Calculated properties

DFT (r2SCAN) run on tetragonal Sc2Zr4NbIr3 [P4/mbm] finished: net moment = 0.00 μB per atom
DFT (r2SCAN) run on monoclinic Hf3TaN5 [Cm], wavelength: 633, thickness: 10 finished: contrast of the reflectance between polarisations at 633 nm = 43 points
r2SCAN+rVV10 run on hexagonal LiBa2CuAs2 [P-6m2] finished: electron mass in the lightest direction = 1.09 mₑ, electron mass in the heaviest direction = 6.66 mₑ, density-of-states mass of the electrons = 3.14 mₑ, electrons' distance to the next band at their edge = 0.10 eV, electrons' least distance to the next band, among the states near their edge = 0.10 eV, hole mass in the lightest direction = 0.24 mₑ
Boltzmann equation in PET-MAD, on a structure that the potential relaxed and DFT didn't run on hexagonal KCoO2 [P63/mmc], temperature: 300 finished: share of the lattice thermal conductivity that is tunnelling between modes at 300 K by the Boltzmann equation in a learned potential = 1 %, share of the heat-carrying phonons' scattering that is by four-phonon collisions at 300 K by the Boltzmann equation in a learned potential = 16 %, free path beyond which half of the heat is carried at 300 K by the Boltzmann equation in a learned potential = 26.1 nm
hybrid DFT (HSE06) run on KSeO2F [Pc] finished: theoretical band gap = 3.97 eV
rev-vdW-DF2 run on BiMgI2 [R-3m] finished: net moment = 0.00 μB per atom
DFT (r2SCAN) run on TaPt2 [Cmcm] finished: energy of formation = -0.82 eV per atom
PBEsol with the coupling to phonons run on rhombohedral LuThS2 [R-3m] finished: Sommerfeld coefficient γ = 6.35 mJ/(mol K²)
r2SCAN+rVV10 run on rhombohedral Mo3Tc2 [R-3m] finished: density = 10.69 g/cm³, cohesive energy = 6.21 eV/atom, states at Fermi level = 0.889 per eV per atom
r2SCAN+rVV10 run on rhombohedral GeSbSe2Br [R3m] finished: net moment = 0.00 μB per atom
DFT (r2SCAN) run on tetragonal Ti2Ga3 [P4/m] finished: volume = 15.5 Å³ per atom [experiment: volume 15.84 Å³/atom (diffraction)]
r2SCAN with independent particles and HSE06's gap, where absorption reaches 1 per μm run on K34Cd5SiO24 [P31m] (remark: by direct transitions alone, 0.02 eV above the indirect gap) finished: photon energy at which absorption reaches 1 per μm = 2.88 eV